Computed values

Calculations on the (112̄0) facet of LiGeSi (R3m) (11.6 Å thick film) with RPBE+D3 yield a N(E) within ~0.2 eV of EF of 0.313 states/eV per atom.
With r2SCAN meta-GGA, we obtain for the (001) facet of NiSi (Pmmn) (9.4 Å thick film) a N(E) within ~0.2 eV of EF of 0.432 states/eV per atom.
Calculations on Li₃Cd (Fm3̄m) with DFT-LDA yield a N(E) within ~0.2 eV of EF of 0.422 states/eV per atom and an average Fermi velocity of 8.016 10⁵ m/s.
Calculations on the (101̄0) facet of HfZr₂N₃ (P3̄m1) (5.6 Å thick film) with vdW-DF2 yield a N(E) within ~0.2 eV of EF of 0.525 states/eV per atom.
Calculations on the (100) facet of PdAu (P4/nmm) (5.7 Å thick film) with revPBE yield a N(E) within ~0.2 eV of EF of 1.175 states/eV per atom.
With DFT (PBEsol), we obtain for the (112̄0) facet of PdTeSe (P3m1) (5.8 Å thick film) a N(E) within ~0.2 eV of EF of 0.301 states/eV per atom.
With DFT (PBE), we obtain for the (010) facet of TiW (Cmmm) (6.8 Å thick film) a N(E) within ~0.2 eV of EF of 1.538 states/eV per atom.
Calculations on a (111)-oriented film of Ru (thickness t ≈ 11 Å) with r2SCAN meta-GGA yield a N(E) within ~0.2 eV of EF of 1.192 states/eV per atom.
With DFT (PBEsol), we obtain for the (001) facet of B20 AuBe (9.3 Å thick film) a N(E) within ~0.2 eV of EF of 0.260 states/eV per atom.
Calculations on MnFeNi (I4mm) with DFT (PBEsol) (remark: doubtful) yield a N(E) within ~0.2 eV of EF of 1.217 states/eV per atom, an average Fermi velocity of 2.599 10⁵ m/s, a degree of spin polarisation around EF of -16.26 %, a G_Hill of 127.1 GPa, a Young's modulus E in the Hill approximation of 319.2 GPa and a C11 of 460.4 GPa. In the lab, MnFeNi (alloy, Fm-3m) shows a shear modulus of 76.1 GPa (293 K).
Calculations on CaNiPI (R3m) with PBE+D3(BJ) yield a N(E) within ~0.2 eV of EF of 0.809 states/eV per atom, a degree of spin polarisation around EF of 4.81 % and a highest spin moment of any atom of 0.312 μB.
Calculations on TiMoN2 (P-6m2) with DFT (PBEsol) yield a N(E) within ~0.2 eV of EF of 0.577 states/eV per atom and an average Fermi velocity of 2.733 10⁵ m/s.
With r2SCAN meta-GGA, we obtain for the (100) facet of PtAuSn₈ (C222) (12.9 Å thick film) (remark: doubtful: the cells may differ in a second way, such as a distortion that only some of them made, so their differences needn't come from the stated change) a N(E) within ~0.2 eV of EF of 0.423 states/eV per atom.
Calculations on a (111)-oriented film of Zr (≈10 Å thick, Zr → Ta substitution at the outermost Zr sites) with WC yield a N(E) within ~0.2 eV of EF of 1.751 states/eV per atom.
Calculations on the (110) surface of CoRuAl2 (P4/mmm) (10.3 Å film) with RPBE yield a N(E) within ~0.2 eV of EF of 0.783 states/eV per atom.
Calculations on the (010) facet of NiSb₂ (Pnnm) (15.7 Å thick film) with DFT (PBEsol) yield a N(E) within ~0.2 eV of EF of 0.483 states/eV per atom.